Computed values

WC run on Co (Fm-3m) finished: density of states within about 0.2 eV of the Fermi level = 1.195 states/eV per atom, mean Fermi velocity = 3.692 10⁵ m/s, spin polarisation near the Fermi level = -73.61 %, largest spin moment on one atom = 1.709 μB; vs experimental value: Co (cubic close-packed (fcc), nanocrystalline, Fm-3m): ordered moment 1.8 μB (film, 21.6 nm, for Co, 300 K, SQUID magnetometry)
DFT-PBE run on Ge2Si (Cmcm) finished: formation energy = 0.03 eV/atom
DFT (r2SCAN) run on ZrHfSi3 (Cc), -2.4% biaxial strain in the (001) plane finished: lattice constant a = 5.365 Å, lattice constant b = 12.97 Å, lattice constant c = 5.263 Å, density = 7.354 g/cm³, mean distance to the nearest neighbour = 2.564 Å, shortest distance from Si to its first shell of neighbours = 2.420 Å
DFT-PBE run on SnGe2SiO8 (P3) finished: formation energy = -1.81 eV/atom
DFT-PBEsol run on Nb5TaN6 (Pmm2), +1% biaxial strain in the (100) plane finished: longest distance from Ta to its first shell of neighbours = 2.222 Å, strain normal to the (100) plane = -0.661 %
DFT-PBEsol run on Al2InAs2Sb (Imm2), -0.8% uniaxial strain along [010] finished: energy relative to the unstrained cell = 0.466 meV/atom, uniaxial stress, positive in tension = -0.666 GPa
DFT (r2SCAN) run on PdPt2TiSi4 (Pm), -3% biaxial strain in the (001) plane finished: volume = 14.7 Å³/atom
hybrid DFT (HSE06) run on KScHf2O6 (Amm2) finished: calculated smallest direct gap = 5.557 eV